First-principles data

Formula & Space group & Theory & net magnetic moment μ [μB per atom] & observed \\
\hline
MoCr2C2 & Pnma & r²SCAN & 0.0 & - \\
Tl2Sr11Zn23O36 & P1, no. 1 & HSE & 0.0 & - \\
Y7Cu16GaO32 & P2 & HSE & 0.0 & - \\
double perovskite La2MgSnO6 & - & r²SCAN+U & 0.0 & - \\
Mn3GaC & Cmcm, no. 63 & r²SCAN & 1.7 & Mn3GaC (Pm-3m): saturation moment per atom = 0.6622 μB (powder, in a saturating field, 4.2 K, high-field magnetisation) \\
Mg3WO6 & Pa-3, no. 205 & r²SCAN & 0.0 & - \\
Pd2AlGe & P2_1/m, no. 11 & r²SCAN & 0.0 & - \\
NaPb2BiS4 & P2/m & r²SCAN+rVV10 & 0.0 & - \\